compound & symmetry & case & theory & remark & result & experiment \\
\hline
rock-salt TiN & Fm-3m & (110) surface, 9.0 Å film & GGA-PBE & - & average nearest-neighbor distance 2.050 Å; film thickness t from the outermost nuclear positions 7.448 Å; min. internuclear distance 1.994 Å & - \\
Hf3N6O2SZr3 & Cm & - & r²SCAN & - & formation energy from the elements -2.21 eV/atom & - \\
Zn2BiNbN4 & Pm & under -0.75% of biaxial strain in the (010) plane (on the ordered crystal's own axes) & GGA-PBE & - & calculated width of the largest electronic gap close to EF 0.846 eV; calculated E_gap (HOMO-LUMO) 0.846 eV & - \\
ZnSiN2 (zinc silicon nitride) & R-3m & (11-20) facet, 7.1 Å thick & GGA-PBEsol & - & calculated smallest valence-to-conduction band gap at the same k-point 0.265 eV & - \\
Ga6S2Se3Te & P321 & - & PET-OMAD-S+D3(BJ) (machine-learned potential) & - & mean atomic volume 22.9 A^3/atom & - \\
Ge2SSe & P21/m & sheet, 3 layers & rev-vdW-DF2 & - & electron affinity (EA) 3.79 eV & - \\
ScInN2 & Cm & - & r²SCAN & - & CBM effective mass 0.54 m0 & - \\
CdHgSTe & R3m & - & GGA-PBEsol & - & a-axis lattice constant 4.370 Å; lattice parameter c 21.43 Å; density ρ 6.643 g cm⁻³; average nearest-neighbor distance 2.597 Å; min. internuclear distance 2.503 Å & - \\
GeMgO6SnZn & R3 & - & PBE+D3(BJ) & - & CBM effective mass 0.26 m0 & - \\
Bi2VAsO8 & C2 & - & GGA-PBE & - & a-axis lattice constant 7.305 Å; lattice parameter b 11.81 Å; lattice parameter c 5.166 Å & - \\
GeN8Si4Sn & R3m & V_N× (next to 1 Ge and 3 Si), periodic cell with 28 atoms & r2SCAN+rVV10 & doubtful & net μ_spin per cell 0.156 μB; maximum local spin moment 0.016 μB & - \\
δ-tungsten mononitride (11-20) & - & 7.1 Å thick & r²SCAN & doubtful: it includes the strain energy of another functional's geometry & E_surf 2.00 J/m² & - \\
Ag3BiIn2O6 (010) & C2/m & 10.2 Å thick & MACE-MPA-0+D3(BJ) (machine-learned potential) & - & E_surf 0.94 J/m² & - \\
rock-salt GeTe & Fm-3m & (100) surface, 12.0 Å film & LDA & - & electron affinity (EA) 4.00 eV & GeTe (R3m): electron affinity = 4.2 eV (2e+20 carriers per cm³, from Al-Al2O3-GeTe junction, tunnelling) \\
GeN4Si2 & P2_1/m & C_N (site 3 of 4), on 1 of 16 sublattice sites & HSE06@PBE & - & calculated width of the largest electronic gap close to EF 2.613 eV; calculated E_gap (HOMO-LUMO) 2.071 eV; net μ_spin per cell 1 μB; maximum local spin moment 0.232 μB & - \\
Pb6S3SeTe2 & P2/m & Ag_Pb (next to 4 S and 2 Te), on 1 of 12 sublattice sites & GGA-PBE & - & a-axis lattice constant 7.519 Å; lattice parameter b 4.433 Å; lattice parameter c 10.78 Å; mean dopant–neighbour distance over the 6 closest atoms 3.113 Å; ΔV/V (per-atom volumes) -1.414 % & - \\
3R-WS2 & R3m & sheet, 2 layers & PBE+D3(BJ) & - & CBM effective mass 0.65 m0 & - \\
Al4N2SbP & Pm & neutral P-on-Sb antisite, 32-atom cell, from the pure elements & GGA-PBEsol & doubtful: it includes the strain energy of another functional's geometry & ΔEf -1.43 eV & - \\
2H-molybdenum diselenide & - & V_Se×, (0001) biaxial strain ε = +3.6%, 24-atom cell, Mo-rich limit & LDA & doubtful: it includes the strain energy of another functional's geometry & ΔEf 2.67 eV & - \\
Mg3ICl5 & P31m & - & PET-OMAD-S+D3(BJ) (machine-learned potential) & - & mean atomic volume 23.3 A^3/atom & - \\
Mo2NbO8Ta & Cmm2 & - & LDA & - & average nearest-neighbor distance around Nb (CN = 6) 2.041 Å & - \\
BaAl2P2 & P63/mmc & (11-20) surface, 7.9 Å film & MACE-MPA-0 (machine-learned potential) & - & E_surf 0.59 J/m² & - \\
CdHgSe2 (11-20) & P3m1 & 8.8 Å thick & PBE+D4 & - & calculated smallest valence-to-conduction band gap at the same k-point 1.157 eV & - \\
Ga3AlO6 & R3 & neutral Ga-on-Al antisite, 40-atom cell, from the pure elements & LDA & doubtful: it includes the strain energy of another functional's geometry & ΔEf 2.93 eV & - \\
Al3As5In2 & R3m & - & PET-OMat-S (machine-learned potential) & - & formation energy from the elements -0.35 eV/atom & - \\
3R-CuLaO2 & - & - & GGA-PBEsol & - & calculated band gap Eg 2.43 eV & - \\
cubic ClCsO4 & - & - & PBE+D3(BJ) & - & mean atomic volume 20.4 A^3/atom & volume = 21.01 Å³/atom (diffraction) \\
ilmenite-type magnesium metastannate & - & - & MACE-MPA-0 (machine-learned potential) & - & isotropic shear modulus μ (Hill approximation) 74.70 GPa; Hill-averaged Young's modulus 191.7 GPa; second-order elastic constant C11 279.4 GPa; second-order elastic constant C12 116.6 GPa; second-order elastic constant C13 83.02 GPa; second-order elastic constant C33 219.7 GPa & - \\
Ag2Ba2CS & P-6m2 & P_C, on 1 of 4 sublattice sites & PET-MAD-S 1.6 (machine-learned potential) & - & energy of substitution -4.70 eV & - \\
GePbSSe (100) & Pmn2_1 & 8.0 Å thick & MS2 & doubtful: it includes the strain energy of another functional's geometry & E_surf 0.21 J/m² & - \\
K3Nb2O9Ta & Amm2 & V_Nb×, periodic cell with 30 atoms & GGA-PBEsol & - & mean outward displacement of first-shell atoms from the defect site -0.154 Å; largest host-atom relaxation distance 1.307 Å & - \\
BeCo2Ti & Fm-3m & - & GGA-PBE & - & DOS near EF (about ±0.4 eV) 0.310 states/eV per atom & - \\